Simulation summary

[rSCAN] SnHgS2 (space group R-3m, No. 166) (remark: doubtful: it includes the strain energy of another functional's geometry): enthalpy of formation = -0.36 eV atom⁻¹
[DFT-HSE06] Os3As2 (space group P-3m1, No. 164): enthalpy of formation = 0.39 eV atom⁻¹
[r2SCAN+rVV10] AgCuZnPbTe4 (space group I-4, No. 82): enthalpy of formation = -0.19 eV atom⁻¹
[r2SCAN+SOC] ordered Si0.125Ge0.875 (space group P-4m2, No. 115): enthalpy of formation = 0.01 eV atom⁻¹
[DFT-PBEsol] LaO2 (space group C2/m, No. 12): enthalpy of formation = -2.97 eV atom⁻¹
[DFT-PBEsol] BaMgSbF (space group P4/nmm): enthalpy of formation = -1.98 eV atom⁻¹
[MACE-MPA-0 (machine-learned potential)] CsRb5Cl2Br4 (space group C2/m, No. 12): enthalpy of formation = -1.94 eV atom⁻¹
[DFT (LDA)] Y2PtAl3 (space group R-3m, No. 166): enthalpy of formation = -0.83 eV atom⁻¹
[TPSS] Ca5MgGe2O2 (space group Imm2, No. 44) (remark: doubtful: it includes the strain energy of another functional's geometry): enthalpy of formation = -1.54 eV atom⁻¹
[DFT-r2SCAN] AgIr2Cu (space group P4/mmm, No. 123): enthalpy of formation = 0.43 eV atom⁻¹
[DFT-HSE06] PtAg5 (space group P-62m, No. 189) (remark: doubtful: it includes the strain energy of another functional's geometry): enthalpy of formation = -0.01 eV atom⁻¹
[r2SCAN+SOC] BaPdSi3 (space group I4mm, No. 107): enthalpy of formation = -0.50 eV atom⁻¹
[MACE-MPA-0 (machine-learned potential)] Cu3Au-type Ni3Sn: enthalpy of formation = -0.18 eV atom⁻¹; vs lab value: Ni3Sn (LT, P63/mmc): formation enthalpy -99.6 kJ/mol (298 K, nominal composition Ni0.74Sn0.26, tin solution calorimetry)
[DFT-PBEsol] cubic CsK2Sb: enthalpy of formation = -0.42 eV atom⁻¹
[DFT-r2SCAN] VPt2Al (space group Fm-3m, No. 225): enthalpy of formation = -0.72 eV atom⁻¹
[DFT-PBEsol] Ba2LuZrO6 (space group C2/m, No. 12): enthalpy of formation = -3.11 eV atom⁻¹
[DFT-HSE06] Fe2SnPb (space group Imm2, No. 44): enthalpy of formation = 0.12 eV atom⁻¹
[r2SCAN+D3(BJ)] HfZrSe2Te2 (space group P-3m1): enthalpy of formation = -1.27 eV atom⁻¹
[DFT-PBEsol] Sn3Ge2Si7 (space group Cm, No. 8): enthalpy of formation = 0.10 eV atom⁻¹
[optB88-vdW] MoRuHg (space group I4mm, No. 107): enthalpy of formation = 0.29 eV atom⁻¹
[r2SCAN+rVV10] MgCdCo2O4 (space group R3m, No. 160) (remark: not the ground state; doubtful: it includes the strain energy of another functional's geometry): enthalpy of formation = -1.52 eV atom⁻¹
[r2SCAN+D3(BJ)] CaAg2 (space group Imma, No. 74) (remark: doubtful: it includes the strain energy of another functional's geometry): enthalpy of formation = -0.26 eV atom⁻¹; vs lab value: formation enthalpy -72.31 kJ/mol (KHg2 type, solution calorimetry)
[SCAN] MnCoNiTl (space group F-43m, No. 216) (remark: doubtful: it includes the strain energy of another functional's geometry): enthalpy of formation = 0.07 eV atom⁻¹
[DFT-r2SCAN] BaSr2PbSb2O (space group I4mm): enthalpy of formation = -1.50 eV atom⁻¹
[DFT-PBEsol] CaMgGe2Al (space group I-4m2, No. 119): enthalpy of formation = -0.38 eV atom⁻¹
[DFT-r2SCAN] Ba3Zn2Sb4 (space group C2/m, No. 12): enthalpy of formation = -0.93 eV atom⁻¹
[DFT-HSE06] RuNi8 (space group I4/mmm, No. 139): enthalpy of formation = -0.07 eV atom⁻¹
[r2SCAN+D3(BJ)-ATM] Mg3HfTi2N6 (space group C2/m, No. 12) (remark: doubtful: it includes the strain energy of another functional's geometry): enthalpy of formation = -1.64 eV atom⁻¹
[DFT-PBEsol] TiMo2Si2C5 (space group P3m1): enthalpy of formation = 0.11 eV atom⁻¹
[DFT (LDA)] Cd3MoN4 (space group Pmn21) (remark: doubtful: it includes the strain energy of another functional's geometry): enthalpy of formation = -0.12 eV atom⁻¹
[optB88-vdW] Y2Ir2In (space group Immm, No. 71) (remark: doubtful: it includes the strain energy of another functional's geometry): enthalpy of formation = -0.83 eV atom⁻¹
[DFT (LDA)] Ir2InGa (space group P4/mmm): enthalpy of formation = -0.22 eV atom⁻¹